formula  symmetry  functional  average volume per atom [Å³ per atom]  experiment
Sr2ScO3  Immm, No. 71  DFT-r2SCAN  14.7  -
La2MgIn8  P4/mmm  DFT-r2SCAN  27.0  -
Cu6CoO8Cl  Fm-3m, No. 225  r2SCAN+U  11.3  -
Cu4Mo5O17  P-1  DFT-HSE06  12.4  volume 12.15 Å³/atom (diffraction)
Pr3Pt8Ga3  Immm, No. 71  DFT-r2SCAN  19.4  -
BaPd3As  Imma, No. 74  DFT-r2SCAN  21.8  -
Ba5B4O10F2  C2/c, No. 15  DFT-r2SCAN  15.1  volume 15.02 Å³/atom (diffraction)
K2AsS3  C2/m, No. 12  DFT-r2SCAN  30.9  -
Sn3SbTe2  Immm, No. 71  r2SCAN+rVV10  30.3  -
CaV2(PO4)2F2  C2  r2SCAN+U  12.1  -
ordered Ta0.5Nb0.5O2  I41/a, No. 88  DFT-HSE06  11.6  -
SrCu2As2  I4/mmm, No. 139  DFT-r2SCAN  18.9  -
Ba8In8O19  Cm  DFT-r2SCAN  17.4  -
Ho2Pd6Be  Fm-3m, No. 225  DFT-r2SCAN  16.1  -
AgMg2GaS4  I-42m, No. 121  r2SCANh  22.1  -
Ca2InN  Cmcm, No. 63  DFT-PBEsol  21.3  volume 22.16 Å³/atom (diffraction)
Ag2CdGeS4  I-42m, No. 121  DFT-HSE06  23.3  -
NiPdGe  P4/nmm  DFT-r2SCAN  13.5  -
ordered Mg0.5Hg0.5Te  R3m, No. 160  DFT-r2SCAN  34.7  -
Y2SiTe  I41/amd  DFT-r2SCAN  27.5  -
Ta3O7F  Cmm2  DFT-r2SCAN  12.1  -
Hf3Cu4Si2  P-62m, No. 189  DFT-r2SCAN  14.9  -
HfNiBi  F-43m  r2SCAN+rVV10  19.8  -
GaAl4Sb5  R3m  DFT-HSE06  29.3  -
HgBe3Te4  P-43m  DFT-r2SCAN  25.6  -
Ca2PF  Pnma, No. 62  DFT-HSE06  21.0  -
Zn3InAlO6  R3m  DFT-HSE06  11.5  -
spherocobaltite (cobalt(II) carbonate)  -  DFT-r2SCAN  9.2  volume 9.39 Å³/atom (diffraction)
InAl3As4  P-43m  HSEsol  23.7  -
Ba2NdAlO5  P21, No. 4  r2SCAN+rVV10  16.5  -
YFe2SiC  Cmcm, No. 63  DFT-r2SCAN  13.6  -
Cu3Mg2O5  Cmmm, No. 65  r2SCAN+U  10.2  -